Calculated properties

Ta4Co7Cu in C2/m, (100) in-plane biaxial strain of -1%; EAM (force field); cell volume per atom: 12.9 A^3/atom
hcp elemental silver in P63/mmc; SevenNet-0 (machine-learned potential); cell volume per atom: 18.1 A^3/atom [expt.: volume = 17.81 Å³/atom (diffraction)]
TiRuO3 in R3c, external pressure of 7.5 GPa; GGA-PBEsol; cell volume per atom: 9.7 A^3/atom
CdGa2O4 (cadmium gallate) in I-4, external pressure of 4 GPa; PET-OMat-S+D3(BJ) (machine-learned potential); cell volume per atom: 13.7 A^3/atom
Ru6PdNiSi4 in Pm; GGA-PBE; cell volume per atom: 13.2 A^3/atom
MoReSSe3 in P3m1; PBE+D3(BJ); cell volume per atom: 18.9 A^3/atom
YSc2N3 in P4/mmm; PET-MAD-S 1.6 (machine-learned potential); cell volume per atom: 12.5 A^3/atom
Fe2CoPd2Ni3 in C2/m, (010) in-plane biaxial strain of +0.8%; GGA-PBEsol; cell volume per atom: 12.0 A^3/atom
Ba2LaPO6 in Fm-3m; GGA-PBEsol; cell volume per atom: 13.7 A^3/atom
ScBi2FeO6 in R3, ε_[0001] = -1.2%, uniaxial; MACE-MPA-0 (machine-learned potential); cell volume per atom: 13.6 A^3/atom
MnO2 in Fd-3m; GGA-PBEsol; cell volume per atom: 10.7 A^3/atom [expt.: MnO2 (P42/mnm): volume = 9.25 Å³/atom (diffraction)]
AlIn5N6 in P31m; GGA-PBE; cell volume per atom: 15.0 A^3/atom
Sn2S2SeTe in P3m1, -1% uniaxial strain along [0001]; PBE+D3(BJ); cell volume per atom: 25.0 A^3/atom
Y3Fe8Ga3Sn in P63mc; GGA-PBE; cell volume per atom: 16.2 A^3/atom
FePtPdNi in Pmmm, ε_[010] = -1%, uniaxial; GGA-PBE; cell volume per atom: 13.6 A^3/atom
CaLa2NbO6 in P21/c; MACE-MPA-0 (machine-learned potential); cell volume per atom: 14.4 A^3/atom
cubic perovskite calcium titanium oxide, external pressure of 8 GPa; r²SCAN; cell volume per atom: 11.1 A^3/atom [expt.: CaTiO3 (Pnma) at ambient pressure: volume = 11.17 Å³/atom (298 K, diffraction)]
14H-silicon carbide, ε_[1-100] = +0.8%, uniaxial; EDIP (force field); cell volume per atom: 10.4 A^3/atom [expt.: unstrained SiC (P3m1): volume = 10.35 Å³/atom (diffraction)]
InBr (indium(I) bromide) in Pm-3m; optB88-vdW; cell volume per atom: 31.8 A^3/atom [expt.: InBr (Cmcm): volume = 32.67 Å³/atom (diffraction)]
NdV4FeTl7 in Imm2; GGA-PBE; cell volume per atom: 21.6 A^3/atom
SnHgS2 in P-4m2; r²SCAN; cell volume per atom: 29.8 A^3/atom
WGeSi in I4mm, (001) in-plane biaxial strain of +1.5%; LAK; cell volume per atom: 14.8 A^3/atom
Hf3Ge3N8 in R3; GGA-PBEsol; cell volume per atom: 13.2 A^3/atom
CdZnS2 in P3m1; PET-OMAD-S+D3(BJ) (machine-learned potential); cell volume per atom: 21.3 A^3/atom